First-principles data

* trigonal F2K3NaO6P2 [P-3m1, No. 164], neutral P_i, cell size N_atoms = 42: HSE calculated largest energy gap near the Fermi level 2.175 eV, calculated energy separation between the highest filled and lowest empty states 1.938 eV, total magnetic moment per cell 1 μB, largest atomic spin magnetic moment 0.104 μB
* tetragonal Cd3Mg2S4Te [I-4m2, No. 119], Au_Cd (next to 4 S), 1-in-15 replacement: DD-r2SCANH (remark: doubtful: the k-mesh, or the interpolation on it, may be too coarse) calculated largest energy gap near the Fermi level 1.850 eV, total magnetic moment per cell 1 μB
* trigonal AlIn2N4Sc [P3m1, No. 156]: r2SCANh calculated largest energy gap near the Fermi level 1.932 eV, calculated energy separation between the highest filled and lowest empty states 1.932 eV
* monoclinic Al4As3InSb2 [Cm, No. 8], neutral V_Sb (site 2 of 2), cell size N_atoms = 30: r2SCAN+rVV10 calculated largest energy gap near the Fermi level 0.245 eV, calculated energy separation between the highest filled and lowest empty states 0.000 eV
* Ba2CdPoO6 [Fm-3m]: r2SCAN+rVV10 calculated largest energy gap near the Fermi level 1.678 eV, calculated energy separation between the highest filled and lowest empty states 0.212 eV
* InGaZnO4 [R3m], B substituting for Ga, 1 in 4: GGA-PBEsol calculated largest energy gap near the Fermi level 0.795 eV, calculated energy separation between the highest filled and lowest empty states 0.795 eV; vs observed: undoped InGaZnO4 (R-3m): band gap 3.5 eV (single crystal)
* rhombohedral GaS [R-3m, No. 166], Ca_Ga, 1-in-14 replacement: r2SCAN+D3(BJ)-ATM calculated largest energy gap near the Fermi level 1.583 eV, calculated energy separation between the highest filled and lowest empty states 0.000 eV; vs observed: GaS (3-layer polytype, R-3m): band gap 2.55 eV (film, room-temperature photoluminescence)
* triclinic Pt2SSe7Sn2 [P1, No. 1], neutral V_Pt (next to 6 Se), cell size N_atoms = 36: evGW0@r2SCAN calculated largest energy gap near the Fermi level 1.061 eV, calculated energy separation between the highest filled and lowest empty states 1.061 eV
* monoclinic Au2Cs3P2Rb [Pm, No. 6], neutral Au_Cs (site 1 of 3), cell size N_atoms = 32: vdW-DF-cx calculated largest energy gap near the Fermi level 0.851 eV, calculated energy separation between the highest filled and lowest empty states 0.851 eV
* monoclinic Hf3S7SeZr [Pm, No. 6], Pt_Hf (site 2 of 3), 1-in-6 replacement: mBEEF calculated largest energy gap near the Fermi level 1.016 eV, calculated energy separation between the highest filled and lowest empty states 1.016 eV
* monoclinic Al6AsN2P3 [Cm, No. 8]: GGA-PBEsol calculated largest energy gap near the Fermi level 0.553 eV, calculated energy separation between the highest filled and lowest empty states 0.553 eV
* monoclinic Ge5Se2Sn2Te5 [Cm, No. 8], Sb_Se (next to 6 Ge), 1-in-6 replacement: WC calculated largest energy gap near the Fermi level 0.291 eV, calculated energy separation between the highest filled and lowest empty states 0.000 eV